Simulation summary

- CdZnSe2 (space group P-4m2): GGA-PBE mean atomic volume 26.4 Å3/atom
- SiC (space group P-6m2): GGA-PBEsol mean atomic volume 8.9 Å3/atom [observed: SiC (R3m): volume = 10.33 Å³/atom (diffraction)]
- tetragonal RhIr (space group #123): LDA mean atomic volume 13.6 Å3/atom
- NbMo3 (space group Fm-3m): PET-OMAD-S (machine-learned potential) mean atomic volume 15.8 Å3/atom
- Nb2CN (space group P-6m2): GGA-PBEsol mean atomic volume 10.7 Å3/atom
- C49-titanium disilicide: vdW-DF-cx mean atomic volume 14.2 Å3/atom [observed: TiSi2 (Fddd): volume = 14.14 Å³/atom (diffraction)]
- AlPS4 (space group I-4): GGA-PBEsol mean atomic volume 22.0 Å3/atom [observed: AlPS4 (P222): volume = 23.99 Å³/atom (diffraction)]
- cubic strontium fluoride: WC mean atomic volume 15.9 Å3/atom [observed: volume = 16.26 Å³/atom (diffraction)]
- tetragonal TiZrVN3 (space group #107): SevenNet-0 (machine-learned potential) mean atomic volume 10.4 Å3/atom
- ScAlN2 (space group P-4m2), -2.4% biaxial strain in the (001) plane: PET-MAD-S 1.6+D3(BJ) (machine-learned potential) mean atomic volume 12.0 Å3/atom
- B2 GaNi: PET-OMAD-S (machine-learned potential) mean atomic volume 11.9 Å3/atom [observed: volume = 12.09 Å³/atom (diffraction)]
- LaAg3B2 (space group P6/mmm): r²SCAN mean atomic volume 16.0 Å3/atom
- trigonal NaGe2 (space group #164): LDA mean atomic volume 22.3 Å3/atom
- trigonal InBPSb (space group #156): GGA-PBEsol mean atomic volume 21.4 Å3/atom
- InGaAlAs3 (space group Imm2): GGA-PBEsol mean atomic volume 24.5 Å3/atom
- magnesium oxide (MgO): LDA mean atomic volume 9.0 Å3/atom [observed: volume = 9.34 Å³/atom (diffraction)]
- orthorhombic Ru2YSi2 (space group #69): PET-OMAD-S (machine-learned potential) mean atomic volume 16.2 Å3/atom
- zinc-blende aluminum phosphide (space group #216): GGA-PBE mean atomic volume 20.9 Å3/atom
- trigonal calcium magnesium nitride (CaMg2N2) (space group #164): LDA mean atomic volume 12.6 Å3/atom
- TiPdGe (space group F-43m), at 20 GPa: PET-OMat-S+D3(BJ) (machine-learned potential) mean atomic volume 15.3 Å3/atom [observed: TiPdGe (P-62m) at ambient pressure: volume = 15.52 Å³/atom (293 K, diffraction)]
- 4H-Ag (space group P63/mmc), started as P63/mmc: MACE-MPA-0 (machine-learned potential) mean atomic volume 18.0 Å3/atom [observed: volume = 18.04 Å³/atom (diffraction)]
- aluminum arsenide (AlAs): r²SCAN mean atomic volume 22.9 Å3/atom [observed: volume = 22.67 Å³/atom (diffraction)]
- tetragonal NbHfC2 (space group #141): LDA mean atomic volume 11.3 Å3/atom
- monoclinic ordered Cd0.75Hg0.25S (space group #8): Stillinger-Weber (force field) mean atomic volume 24.9 Å3/atom